Calculated properties

Q: What does DFT-PBEsol give for hexagonal ordered Cu3Sn0.5Ge0.5 (P-6m2)?
A: The volume is 13.1 Å³/atom.

Task: estimate the DFT-PBEsol result for Si5C (Imm2) (at 1.5 GPa).
Answer: volume 16.0 Å³/atom

Task: estimate the HISS result for hexagonal AlSr2Zn3 (P-6m2).
Answer: volume 26.5 Å³/atom

Task: estimate the rev-vdW-DF2 result for rhombohedral ordered Mg0.4Hg0.6S (R-3m).
Answer: volume 20.3 Å³/atom

Task: estimate the DFT-PBEsol result for tetragonal Cd2GeN4Si (I-4).
Answer: volume 12.3 Å³/atom

Task: estimate the r2SCAN+D3(BJ)-ATM result for orthorhombic CTi3 (Cmmm).
Answer: volume 14.3 Å³/atom

Task: estimate the Stillinger-Weber (force field) result for orthorhombic Hg3SeTe5Zn3 (Pmm2).
Answer: volume 30.0 Å³/atom

Q: What does rigid-ion Morse (force field) give for rhombohedral Al2O3 (R3m)?
A: The volume is 8.8 Å³/atom.
Measurements on Al2O3 (R-3c) find a volume of 8.53 Å³/atom (diffraction).

Q: What does r2SCAN+rVV10 give for tetragonal InO4P (I4_1/amd)?
A: The volume is 10.9 Å³/atom.
When InO4P (Cmcm) is measured, the volume is 11.75 Å³/atom (diffraction).

Q: What does DFT (LDA) give for Ga4AsBi3 (I-42m)?
A: The volume is 28.3 Å³/atom.

Q: What does rSCAN give for cubic CuGaY2 (Fm-3m)?
A: The volume is 21.9 Å³/atom.

Q: What does r2SCAN+D3(BJ) give for trigonal Hf4S5Se5Zr (P3m1)?
A: The volume is 23.8 Å³/atom.